DFT results

| formula | symmetry | case | measured | method | V/N [A^3/atom] |
|---|---|---|---|---|---|
| BaSrCa2Zn4Ge4 | C2/m | - | - | LDA | 22.1 |
| intermetallic Fe2Ni7 | P-62m | - | - | PET-OMat-S (machine-learned potential) | 11.1 |
| BiSb5S2Te7 | Cm | - | - | rVV10 | 32.5 |
| W3Ta2MoAl2 | Pm | - | - | HSE12s | 15.8 |
| Cu3Sn | P63/mmc | -2.4% biaxial strain in the (11-20) plane | unstrained Cu3Sn (Cmcm): volume 14.27 Å³/atom (293 K, diffraction) | PET-MAD-S 1.6 (machine-learned potential) | 13.8 |
| potassium nickel palladium sulfide K4NiPdS4 | C2/m | - | - | r2SCAN | 23.4 |
| SmFe2C2 | I4/mmm | +3% biaxial strain in the (100) plane | - | PBEsol | 12.0 |
| Ga5N2P2As | Imm2 | - | - | MACE-MPA-0 (machine-learned potential) | 17.3 |
| B2 TaRu | Pm-3m | - | volume 16.19 Å³/atom (diffraction) | LAK | 16.4 |
| magnesium tin lead selenide MgSn3PbSe5 | Cm | +1% uniaxial strain along [001] | - | HSE06 | 26.7 |
| intermetallic Ni3Pt4Cu | P4/mmm | - | - | EAM (force field) | 12.7 |
| TaAg8 | I4/mmm | at 8 GPa | - | PBEsol | 16.0 |